Calculated properties

When L10 FePt (P4/mmm) is calculated with LDA, the density of states within about 0.4 eV of the Fermi level is 0.936 states/eV per atom, the spin polarisation near the Fermi level is -30.11 % and the largest spin moment on one atom is 2.813 μB. Experiment gives FePt (P4/mmm) an ordered moment of 2.8 μB (for Fe, by neutron diffraction, on a bulk sample).
When Mg substituting for Al (next to 9 Al and 3 Mn) in gamma2-Mn5Al8 (R3m) (1 in 16) is calculated with GGA-PBEsol, the density of states within about 0.4 eV of the Fermi level is 0.710 states/eV per atom, the spin polarisation near the Fermi level is -10.95 %, the net spin moment of the cell is 2.245 μB and the largest spin moment on one atom is 0.858 μB.